First-principles data

Experimentally, Ni2GeO4 (cubic, Fd-3m) has an ordered moment of 2.2 μB (for Ni, 4.2 K). With HSE06, we obtain for Ni2GeO4 (space group I41/amd) a calculated widest gap near the Fermi level of 3.742 eV, a calculated gap between filled and empty levels of 3.742 eV and a largest spin moment on one atom of 1.709 μB.
With PBE, we obtain for a neutral Pt vacancy (next to 8 Pt and 4 Sn) in Pt6GaSn (space group P4/mmm) (32-atom cell) a density of states within about 0.4 eV of the Fermi level of 0.485 states/eV per atom.
When bulk MnP (Pnma) is measured, the band gap is 0 eV (a metal, no gap). With LDA, we obtain for manganese phosphide(100) (space group No. 62) (d_slab = 5.1 Å) a calculated band gap of 0.00 eV.
With LDA, we obtain for Cu_{Ir} in Ru5Ir (space group No. 155) (1 out of 4) (remark: doubtful: it includes the strain energy of another functional's geometry) a substitution energy of 1.34 eV.
With PW91, we obtain for the (010) surface of TiGeO4 (space group Cmmm) (9.6 Å film) an electron affinity of 6.80 eV.
With MACE-MPA-0 (machine-learned potential), we obtain for a 2D slab of BiSc3Se2S4 a formation energy of -1.42 eV/atom.
Calculations on Mg_{Si} (site 3 of 6) in SiGe (space group No. 1) (1 out of 12) with PBE yield a lattice constant a of 3.991 Å, a lattice constant b of 6.887 Å, a lattice constant c of 10.65 Å, a mean distance from the doped site to its 4 nearest neighbours of 2.601 Å and a change in volume per atom of 2.489 %.
Calculations on Sn2Si4C5Ge (space group No. 6) with PBE yield a lattice constant a of 5.907 Å, a lattice constant b of 3.327 Å and a lattice constant c of 8.467 Å.
With PBEsol, we obtain for the (11-20) surface of CdAs2O6 (space group P-31m) (7.3 Å film) an electron affinity of 6.09 eV.
In the lab, WMoS2Se2 (alloy, P63/mmc) shows an optical gap of 1.74 eV (nanostructure, UV-Vis absorbance). Calculations on a sheet of WMoS2Se2 (space group Cm) (1 layer) with HSE06@PBE yield a calculated smallest direct gap of 2.264 eV.
With PBE, we obtain for neutral V_{C} (next to 5 Ta and 1 Zr) in ZrTa3C4 (space group No. 11) (32-atom simulation cell, with respect to the elemental phases) a formation energy of 0.64 eV.
With PBE, we obtain for a 2D slab of ZnSnBr6 a lattice constant a of 6.737 Å and a height between the outermost atoms of 3.059 Å.